HSE06+D3 gives C14H8Se2 (Pbca, No. 61) (at 1 GPa) an electron effective mass of 1.96 m0.
PBEsol gives Al2MgGeO6 (R3, No. 146) an electron effective mass of 0.39 m0.
revTPSS predicts that SiI3At (Pmn21, No. 31) (at 6 GPa) has an electron effective mass of 0.42 m0.
HSE06 predicts that aluminum sulfide (Imm2, No. 44) has an electron effective mass of 0.41 m0.
r2SCAN gives AuSr2AsO6 (C2/m, No. 12) (remark: doubtful) an electron effective mass of 3.46 m0.
r2SCAN gives Ga2Y2Sc3N7 (R3m, No. 160) (-1.2% biaxial strain in the (0001) plane) an electron effective mass of 0.38 m0.
mBJ predicts that YScCu2O4 (P-3m1) has an electron effective mass of 1.19 m0.
TASK predicts that C12H8AgN5O3 (C2) (remark: doubtful) has an electron effective mass of 3.00 m0.
TASK gives C8H32B6CrO2 (P21/c, No. 14) (remark: not the ground state; doubtful: the run may have ended in a false, metastable or unconverged electronic or spin state) an electron effective mass of 8.78 m0.
TPSS predicts that Rh3Li2NaS6 (R-3, No. 148) (remark: doubtful) has an electron effective mass of 0.40 m0.
LDA predicts that C2H8IN (C2/m, No. 12) has an electron effective mass of 0.78 m0.
LMBJ predicts that C4H8N3O4P (P1, No. 1) (at 1.5 GPa) (remark: doubtful) has an electron effective mass of 4.39 m0.
PBEsol gives Ta2VAlO8 (I-4, No. 82) (remark: doubtful) an electron effective mass of 2.23 m0.
r2SCAN gives Sr3Ge2O7 (I4/mmm, No. 139) (+1.5% uniaxial strain along [110]) an electron effective mass of 0.36 m0.
r2SCAN predicts that orthorhombic cesium lead bromide has an electron effective mass of 0.71 m0.
r²SCAN-L predicts that palmierite-type strontium orthovanadate (-1.5% biaxial strain in the (0001) plane) has an electron effective mass of 2.21 m0.
r2SCAN gives Mo2MgCaN6 (P1, No. 1) (-2% biaxial strain in the (010) plane) an electron effective mass of 0.85 m0.
LDA gives bismuth oxyselenide (I4/mmm, No. 139) an electron effective mass of 0.17 m0. Measurements on Bi2O2Se (I4/mmm) find an electron mass of 0.37 m_e (along c).
r²SCAN+D3(BJ) gives PoBiBr (P3m1, No. 156) (+2% uniaxial strain along [11-20]) an electron effective mass of 0.14 m0.
r2SCAN gives Sb3N5 (C2/c, No. 15) (remark: doubtful: the gap is so narrow that the bands may be inverted) an electron effective mass of 0.11 m0.
GLLB-SC predicts that C8H18N2O4 (C2/m) (at 1 GPa) (remark: doubtful) has an electron effective mass of 2.52 m0.
LDA gives Li5PS4Cl2 (Amm2, No. 38) (-4.5% uniaxial strain along [010], other dimensions held) an electron effective mass of 1.19 m0.
MS-B86bl predicts that Al4As3Sb (R3m, No. 160) has an electron effective mass of 0.33 m0.
HSE06 gives NaP3O4Br2 (Amm2) an electron effective mass of 0.40 m0.
rVV10 predicts that C4Br4S3 (P-1, No. 2) (-1.5% biaxial strain in the (010) plane) (remark: doubtful) has an electron effective mass of 1.32 m0.
TM gives α-GeSe (Pnma) (-0.75% uniaxial strain along [010]) an electron effective mass of 0.25 m0.
optB86b-vdW gives CaTiAs2O8 (P-3) (remark: doubtful) an electron effective mass of 1.55 m0.
r2SCAN predicts that tetragonal lanthanum vanadate (I41/amd, No. 141) (+1% uniaxial strain along [100]) has an electron effective mass of 1.24 m0.
r2SCAN predicts that TiMg6O8 (Fm-3m, No. 225) (+2% uniaxial strain along [001]) (remark: doubtful) has an electron effective mass of 3.15 m0.
EV93 predicts that CuGaSTe (Cc) has an electron effective mass of 0.14 m0.
HSE06+D3(BJ) gives C3H6Cl6Si3 (P-1, No. 2) (remark: doubtful) an electron effective mass of 2.65 m0.
PBEsol predicts that NbTaLa2N4O2 (Pm, No. 6) has an electron effective mass of 0.72 m0.